{"formula": "SnGe2N4", "sg": "P21/m, #11", "xc": "DFT-PBE", "remark": "doubtful: it includes the strain energy of another functional's geometry", "heat of formation [eV atom⁻¹]": 0.14}
{"formula": "PbZnS2 (11-20)", "sg": "R3m, #160", "case": "3.9 Å film", "xc": "DFT-r2SCAN", "average distance from each atom to its closest neighbor [angstrom]": 2.363, "distance between the top and bottom atomic planes of the slab [angstrom]": 2.162, "shortest nearest-neighbor distance [angstrom]": 2.249}
{"formula": "ordered Na0.5Li0.5Ga4 (010)", "sg": "C2/m, #12", "case": "4.2 Å film", "xc": "AM05", "remark": "doubtful", "electronic density of states near the Fermi level (within about 0.2 eV) [states/eV per atom]": 0.187}
{"formula": "NbWCSi", "sg": "Pmm2, #25", "xc": "DFT-PBE", "remark": "doubtful: it includes the strain energy of another functional's geometry", "heat of formation [eV atom⁻¹]": -0.06}
{"formula": "ordered Sn0.25Si0.75 (010)", "sg": "Fmm2, #42", "case": "14.4 Å film, hydrogen-capped", "xc": "DFT-PBE", "IP [eV]": 4.36}
{"formula": "hieratite (K2SiF6)", "xc": "DFT-PBEsol", "a [angstrom]": 8.089, "expt.": "a = 8.134 Å (298 K, diffraction)"}
{"formula": "AlGa3P4", "sg": "P-43m", "xc": "PBE0@PBE", "calculated electronic band gap [eV]": 2.89}
{"formula": "BaSrZr2O6", "sg": "I-42m, #121", "xc": "DFT-PBE", "a [angstrom]": 5.896, "unit-cell edge length c [angstrom]": 8.460}